Simulation summary

Crystal & Space group & Case & Theory & Remark & Result & measured \\
\hline
Cd1 Hg2 Mg1 Se4 & No. 156 & point defect V$_\text{Mg}^{0}$, 32-atom cell & r2SCAN meta-GGA & - & mean radial shift ⟨Δr⟩ of the defect's first neighbours (negative if inward) -0.067 Å; maximum atomic displacement in the host lattice 0.186 Å & - \\
K1 Li1 Nb2 O6 & No. 146 & - & mBEEF & doubtful & average electron effective mass 1.04 m_e & - \\
Mn2 Sb1 Ti1 & No. 225 & point defect V$_\text{Mn}^{0}$, 32-atom cell, from the pure elements & PET-OMat-S (machine-learned potential) & - & defect formation enthalpy ΔH$_{f}$ 0.39 eV & - \\
As2 Au1 Cs3 K2 & No. 166 & (11$\bar{2}$0)-oriented surface, 14.9 Å film & HISS & - & calculated energy band gap 0.80 eV & - \\
Al1 Mg1 Pt6 & No. 123 & point defect Pt$_\text{Al}^{0}$, 32-atom cell & MS-PBEl & - & N(E) within ~0.4 eV of E$_{F}$ 0.784 states/eV per atom & - \\
Co5 Pd3 & No. 156 & - & r2SCAN meta-GGA & - & magnetic moment per atom 1.30 μB per atom & - \\
Co1 Ge1 Hf1 & No. 62 & (001)-oriented surface, 10.7 Å film & r2SCAN meta-GGA & - & work function 3.73 eV & - \\
Ir2 Ru1 W3 & No. 123 & (101)-oriented surface, 10.7 Å film & DFT (PBEsol) & - & work function 4.66 eV & - \\
O12 Sc1 Sr4 Ti3 & No. 229 & point defect Sc$_\text{Ti}^{0}$, 40-atom cell & DFT (PBEsol) & - & N(E) within ~0.4 eV of E$_{F}$ 0.449 states/eV per atom & - \\
Sc3InAl2N6 & Pm & Ga substituting for Al (site 2 of 2), 1 in 8 & HSE06 hybrid DFT & - & calculated largest energy gap near the Fermi level 2.366 eV; calculated energy gap between occupied and unoccupied states 2.366 eV & - \\
Al2 As1 Sb1 & No. 166 & - & GAM & - & N(E) within ~0.4 eV of E$_{F}$ 0.382 states/eV per atom & - \\
A15 Ta$_{3}$Sn & - & point defect Cu$_\text{Sn}$, 1 in 8 & r2SCAN meta-GGA & - & substitutional energy 1.50 eV & - \\
Ca2SiTe3Se & Amm2 & - & mBEEF & - & atomic volume 33.3 Å^3/atom & - \\
PbHfO$_{3}$ (lead hafnate) & No. 12 & - & HSE06 hybrid DFT & - & calculated energy band gap 3.20 eV & PbHfO3 (perovskite, Pbam): band gap 3.4 eV (optical measurement) \\
Ca3ZnO & R-3m & Al substituting for Zn, 1 in 7 & HISS & - & N(E) within ~0.4 eV of E$_{F}$ 0.365 states/eV per atom & - \\
Pb1 Te2 & No. 58 & (010)-oriented surface, 11.8 Å film & BEEF-vdW & - & IP 4.40 eV & - \\
Sc2CF2 & R-3m & - & rev-vdW-DF2 & - & calculated energy band gap 0.96 eV & - \\
KBS2 & R-3c & - & r2SCAN meta-GGA & - & calculated minimum direct band gap 3.100 eV & - \\
Mg8 Si1 Sn3 & - & (111)-oriented film, about 12 Å thick, with Zn for the outermost Mg & HISS+SOC & - & calculated minimum direct band gap 0.227 eV & - \\
Pd3Ni3GeSi2 & P31m & Ga substituting for Si, 1 in 6 & vdW-DF & doubtful: it includes the strain energy of another functional's geometry & substitutional energy 0.15 eV & - \\
Mn1 Pd14 W1 & No. 123 & point defect V$_\text{Pd}^{0}$ (site 3 of 5), 32-atom cell, from the pure elements & HSE06 hybrid DFT & doubtful: it includes the strain energy of another functional's geometry & defect formation enthalpy ΔH$_{f}$ 1.67 eV & - \\
Ir5 Ta4 Zn1 & No. 123 & (110)-oriented surface, 8.1 Å film & DFT (PBEsol) & - & N(E) within ~0.2 eV of E$_{F}$ 0.886 states/eV per atom & - \\
Ca3 Se4 Sn1 & No. 123 & (110)-oriented surface, 11.8 Å film & DFT (PBEsol) & - & surface energy 0.38 J m-2 & - \\
Ta2Pt9Al & P4/mmm & - & v2-sregTM & - & N(E) within ~0.4 eV of E$_{F}$ 0.644 states/eV per atom & - \\